First-principles data

- EuGe₆Na₂O₁₄ (#5): r²SCAN magnetic moment 0.30 μB per atom
- quaternary Heusler MnCoRhSn (F-43m): r²SCAN magnetic moment 1.29 μB per atom; vs observed: saturation moment per atom = 1.208 μB (5 K, SQUID magnetometry)
- As₂FeNb₆ (#189): r²SCAN magnetic moment 0.00 μB per atom
- PSr₄ (#221): r2SCAN+rVV10 magnetic moment 0.22 μB per atom
- CaFe₅Si₃ (#63): r²SCAN magnetic moment 1.26 μB per atom
- CaNi₁₄Y₃ (#160): r²SCAN magnetic moment 0.22 μB per atom
- Li₂MnSe₄Si (#31): r²SCAN magnetic moment 0.00 μB per atom
- Ba2PuOsO6 (Fm-3m): r²SCAN magnetic moment 0.00 μB per atom
- CuLi₄Mn₃O₁₆P₄ (#6): r2SCAN+U magnetic moment 0.14 μB per atom
- CuS₄VZr (#74): r²SCAN magnetic moment 0.29 μB per atom
- CH₈CuN₂O₅P₂ (#15): r2SCAN+rVV10 magnetic moment 0.05 μB per atom
- S₄Se₂V₃ (#156): r2SCAN+rVV10 magnetic moment 0.00 μB per atom
- Mg₃Pt₁₂Ru (#123): r²SCAN magnetic moment 0.00 μB per atom
- FeO₂₄P₆Ta₃ (#146): r2SCAN+U magnetic moment 0.15 μB per atom
- Cs2RbAs2 (C2/c): r2SCAN+rVV10 magnetic moment 0.20 μB per atom
- GdMoO₅ (#14): r²SCAN magnetic moment 0.00 μB per atom